Computed values

formula  symmetry  system  experiment  functional  result
Ti3AlC2 (titanium aluminium carbide 312)  No. 194  -  -  r²SCAN  volume 12.7 Å³ per atom
ZnAs2  P41212  temperature: 300  -  r2SCAN+rVV10  lattice thermal conductivity in its best direction at 300 K by the Boltzmann equation in r2SCAN 12.16 W/(m K); mean lattice thermal conductivity with one isotope of each element at 300 K by the Boltzmann equation in r2SCAN 11.41 W/(m K); share of the heat-carrying phonons' scattering that is by four-phonon collisions at 300 K by the Boltzmann equation in r2SCAN 7.0 %; free path beyond which half of the heat is carried at 300 K by the Boltzmann equation in r2SCAN 250.4 nm; lattice thermal conductivity along a at 300 K by the Boltzmann equation in r2SCAN 12.16 W/(m K); lattice thermal conductivity along b at 300 K by the Boltzmann equation in r2SCAN 12.16 W/(m K)
NiZnGa  No. 63  -  -  r²SCAN  volume 12.8 Å³ per atom
AlB2-type calcium disilicide  No. 191  -  CaSi2 (6-layer polytype, R-3m): formation enthalpy -113.4 kJ/mol (powder, 298 K, Knudsen effusion mass spectrometry and microbalance)  r²SCAN  energy of formation -0.34 eV per atom
(120)-oriented CdZn2I6 surface  No. 7  -  -  r2SCAN+rVV10  surface energy 0.19 J/m²
(111)-oriented TlVCl6 surface  No. 15  -  -  r2SCAN+rVV10  ionization potential 7.53 eV
BeGa2GeN4  No. 31  -  -  r²SCAN  calculated band gap 3.15 eV
alpha-bismuth sesquioxide  -  -  band gap 2.8 eV (approximate)  DD-RSH-CAM with spin-orbit coupling  calculated band gap 3.47 eV